Simulation summary

Crystal	Space group	Case	observed	Theory	Remark	Result
In2Ga5AlP8	P3m1	+3% uniaxial strain along [1-100]	-	PBEsol	-	strain energy per atom 6.872 meV atom⁻¹; σ_uniaxial (tensile > 0) 3.502 GPa
NbTaP₂	Imm2, no. 44	+4.5% [010]/[001] shear strain	-	LAK	-	strain energy per atom 10.84 meV atom⁻¹; shear stress 4.955 GPa
NbScO₄	P-4m2, no. 115	at 6 GPa	-	PBEsol	-	lattice constant a 3.456 Å; lattice parameter c 5.079 Å; mass density 5.526 g cm⁻³; mean NN distance 2.000 Å; shortest O nearest-neighbour distance 1.965 Å; distance from O to its farthest first-shell neighbor 2.034 Å
ZnPb₃O₄	P4/mmm, no. 123	-	-	r2SCAN+rVV10	-	volume 17.0 Å3/atom
FeMg3S8	R-3	-	-	MACE-MPA-0 (machine-learned potential)	-	C44 43.08 GPa; Poisson's ratio (Voigt–Reuss–Hill average) 0.251; speed of sound (longitudinal, polycrystalline) 6.441 km/s; transverse sound velocity vt of the polycrystalline aggregate 3.716 km/s; ΘD (elastic) 471.4 K
AlGa₂As₃	P3m1, no. 156	under biaxial strain of -2.25% in the (0001) plane, other dimensions fixed	-	PBE0@PBE	-	calculated lowest direct band-gap energy E_dir 2.531 eV
rock salt SiC	Fm-3m, no. 225	+3.6% [111] uniaxial strain, lateral dimensions fixed	unstrained SiC (6H, P63mc): band gap 2.9 eV (298 K)	r2SCAN	-	calculated band gap Eg 0.00 eV
klockmannite CuSe	P6₃/mmc, no. 194	at 3 GPa	-	PBEsol	-	ΔV/V0 -3.505 %
Al₄P₃As	Pm, no. 6	-	-	RPBE+D3	doubtful: it includes the strain energy of another functional's geometry	ΔE relative to the Amm2 configuration -0.697 meV atom⁻¹
Zr₂SiGe	Pmmm, no. 47	-	-	PBEsol	-	formation energy -0.66 eV/atom
MoS₂	-	two-dimensional (2D) nanosheet, ε_biax = -1.6% in plane	-	PET-OMAD-S (machine-learned potential)	-	strain energy per atom 7.429 meV atom⁻¹; average in-plane stress (tensile positive) -2.711 N/m
Zn₂CaNSb	Pmmm, no. 47	-	-	SevenNet-0 (machine-learned potential)	-	volume 18.5 Å3/atom
MoVN₂	P4/mmm, no. 123	-	-	MACE-MPA-0 (machine-learned potential)	-	volume 9.4 Å3/atom
Bi₂ZnS₄	-	two-dimensional (2D) nanosheet	-	WC	-	IP 6.00 eV
ZnCdMg₂O₄	P4mm, no. 99	+1.6% uniaxial strain parallel to [110]	-	MACE-MPA-0 (machine-learned potential)	-	volume 11.1 Å3/atom
wurtzite InP	P63mc	-	InP (F-43m): shear modulus 34 GPa, Young's modulus 95 GPa (polycrystal)	r2SCAN	-	shear modulus (VRH average) 34.42 GPa; polycrystalline Young's modulus (Hill) 88.42 GPa; C11 118.3 GPa; C12 49.36 GPa; C13 36.05 GPa
Cr₄AlCuS₈	F-43m, no. 216	-	a = 9.903 Å (cubic breathing pyrochlore (A-site ordered spinel), 25 K, powder XRD)	PBEsol	-	lattice constant a 9.817 Å; mass density 3.896 g cm⁻³; mean NN distance 2.290 Å; shortest Al nearest-neighbour distance 2.274 Å; distance from Al to its farthest first-shell neighbor 2.274 Å
h-BN	P63/mmc	-	a = 2.507 Å (hexagonal, h-BN, 297 K), density 2.279 g/cm³ (hexagonal, h-BN, X-ray density)	rev-vdW-DF2	-	lattice constant a 2.510 Å; lattice parameter c 6.547 Å; mass density 2.307 g cm⁻³; mean NN distance 1.449 Å
NbW3S8	Pmm2	on the lattice of NbW3Se8	-	optB88-vdW	-	density of states N(E) averaged over approximately EF ± 0.4 eV 0.281 states/eV per atom
Co₈Ta₃Ti	P3m1, no. 156	-0.75% uniaxial strain parallel to [0001]	-	EAM (force field)	-	strain energy per atom 0.495 meV atom⁻¹; σ_uniaxial (tensile > 0) -1.586 GPa
GaInSc₂O₆	R3, no. 146	(0001) plane strained biaxially by +0.5%	-	MACE-MPA-0 (machine-learned potential)	-	volume 11.9 Å3/atom
ZrWS₃Se	P3m1, no. 156	at the lattice parameters of WMoS₃Se	-	LDA	doubtful	density of states N(E) averaged over approximately EF ± 0.2 eV 0.237 states/eV per atom
Ge₄S₂SeTe	Pm, no. 6	(001) plane strained biaxially by -1%	-	HSE06@PBE	-	calculated lowest direct band-gap energy E_dir 1.115 eV
Zr₂N₂O	I4/mmm, no. 139	-	-	r2SCAN	-	calculated band gap Eg 2.05 eV
TiMoN2	P-6m2	-	-	PBEsol	-	density of states N(E) averaged over approximately EF ± 0.2 eV 0.431 states/eV per atom; ⟨vF⟩ 4.775 10⁵ m/s; shear modulus (VRH average) 67.46 GPa; polycrystalline Young's modulus (Hill) 187.0 GPa; C11 348.2 GPa; C12 296.6 GPa
GaScYN₃	P3m1, no. 156	(0001) plane strained biaxially by -3%	-	PET-OMAD-S (machine-learned potential)	-	volume 11.0 Å3/atom
ZnMgGe₂O₆	Cm, no. 8	-	-	rSCAN	-	calculated lowest direct band-gap energy E_dir 1.065 eV
MgSnO2	Amm2	-	-	r2SCAN	doubtful: it includes the strain energy of another functional's geometry	formation energy -1.86 eV/atom
Cd₃ZnS₄	Amm2, no. 38	Imm2 ordering	-	Stillinger-Weber (force field)	-	ΔE relative to the P-43m configuration 2.823 meV atom⁻¹
MoAl12	Im-3	+0.75% shear strain between [110] and [001]	-	PET-OMat-S (machine-learned potential)	-	strain energy per atom 0.143 meV atom⁻¹; shear stress 0.369 GPa
Nb₂Ta₃TiC₃	Cm, no. 8	(001) plane strained biaxially by +1%	-	PET-OMat-S (machine-learned potential)	-	volume 14.1 Å3/atom
V₂PbO₆	Pnma, no. 62	+1.2% [001]/[010] shear strain	-	PET-OMat-S (machine-learned potential)	-	strain energy per atom 0.244 meV atom⁻¹; shear stress 0.499 GPa